Simulation summary

Stillinger-Weber (force field) run on Cd2Hg4S3Se3 (P3m1, trigonal) finished: volume = 26 Å³/atom
DFT-r2SCAN run on ordered Mg0.4Zn0.6O (Imm2, orthorhombic), -3% equibiaxial strain in (001) finished: volume = 12 Å³/atom
GW (G0W0@r2SCAN) run on Li2Bi2O2SSe (P4mm, tetragonal) finished: theoretical smallest direct gap = 2.633 eV
DD-r2SCANH run on ordered Hg0.5Zn0.5O (R-3m, rhombohedral), -1.6% equibiaxial strain in (10-10) (remark: doubtful: a label or description may not fit the structure that was computed) finished: theoretical smallest direct gap = 2.957 eV
PET-OMat-S+D3(BJ) (machine-learned potential) run on ordered Zn0.4Hg0.6Te (I-4m2, tetragonal) finished: elastic constant C44 = 22.68 GPa, Poisson's ratio (Hill average) = 0.339, longitudinal speed of sound in a polycrystal = 2.978 km/s, transverse speed of sound in a polycrystal = 1.471 km/s, elastic Debye temperature = 154.5 K
PET-OMat-S (machine-learned potential) run on MgPd5Al2 (I4/mmm) (remark: without LO-TO splitting) finished: top optical phonon = 329 cm-1
DFT-r2SCAN run on AgNi2SbTe4 (I-42m) finished: density of states within about 0.2 eV of the Fermi level = 0.685 states/eV per atom, shear modulus (Hill average) = 9.60 GPa, Young's modulus (Hill average) = 27.23 GPa, elastic constant C11 = 66.30 GPa, elastic constant C12 = 49.07 GPa, elastic constant C13 = 49.66 GPa
MACE-MPA-0 (machine-learned potential) run on CdZn2O3 (cadmium zinc oxide) (P3m1, trigonal) finished: energy of formation = -1.4 eV/atom
SevenNet-0 (machine-learned potential) run on zinc selenide (R3m, rhombohedral) finished: volume = 24 Å³/atom; vs measured: ZnSe (F-43m): volume = 22.76 Å³/atom (diffraction)
DFT-HSE06 run on Pd4Ge (palladium germanide) (P-1, triclinic) (remark: doubtful: it includes the strain energy of another functional's geometry) finished: energy of formation = -0.5 eV/atom
DFT-r2SCAN run on SrZn2O3 (strontium zinc oxide) (Immm, orthorhombic) finished: bulk modulus = 134 GPa
DFT-r2SCAN run on NaClF (I4/mmm, tetragonal), +0.8% equibiaxial strain in (110) finished: hole mass (harmonic mean over directions) = 1.697 m_e, energy relative to the unstrained cell = 0.241 meV/atom, mean in-plane stress, positive in tension = 0.488 GPa
LDA (VWN) run on Co3GeSi (Cmcm) finished: net moment = 0.2 μB/atom
DFT (LDA) run on ScTaPt4Ga2 intermetallic (P-6m2, hexagonal), 6 GPa finished: density of states within about 0.2 eV of the Fermi level = 0.447 states/eV per atom
DFT-PBEsol run on NpPt (Cmcm), +3% biaxial strain in the (001) plane, other dimensions held finished: net moment = 2.0 μB/atom
SCAN run on LuSc3In2F14 (Imm2) finished: theoretical band gap = 4.3 eV
DFT-HSE06 run on La2Sc2HfZrPt4 (C222), +4.5% shear strain between [100] and [001] finished: density of states within about 0.2 eV of the Fermi level = 0.690 states/eV per atom, energy relative to the unstrained cell = 7.884 meV/atom, shear stress = 2.384 GPa
HSE12s run on RhNi2Cu2Al5 intermetallic (P4mm, tetragonal), +0.5% equibiaxial strain in (001) finished: theoretical band gap = 0.0 eV
DFT-PBEsol run on americium (I4/mmm, tetragonal) finished: net moment = 0.0 μB/atom
PET-OMat-S (machine-learned potential) run on SrVF6 (strontium vanadium fluoride) (Fm-3m, cubic) finished: shear modulus (Hill average) = 18.20 GPa, Young's modulus (Hill average) = 48.58 GPa, elastic constant C11 = 124.9 GPa, elastic constant C12 = 11.00 GPa, elastic constant C44 = 6.33 GPa, Poisson's ratio (Hill average) = 0.335
DFT-r2SCAN run on NiCuAl4 intermetallic (P3m1, trigonal), -3% equibiaxial strain in (10-10), other strain components zero (remark: doubtful) finished: energy relative to the unstrained cell = 24.62 meV/atom
DFT (LDA) run on SnPb2Se3 (P-3m1) finished: bulk modulus = 59 GPa
r2SCAN+rVV10 run on tin(II) bromide (Pnma, orthorhombic), -3% uniaxial strain parallel to [001] finished: mean electron mass = 0.54 m_e
DFT-PBEsol run on Ba2Zn2Pb intermetallic (C2/c, monoclinic) finished: energy of formation = -0.3 eV/atom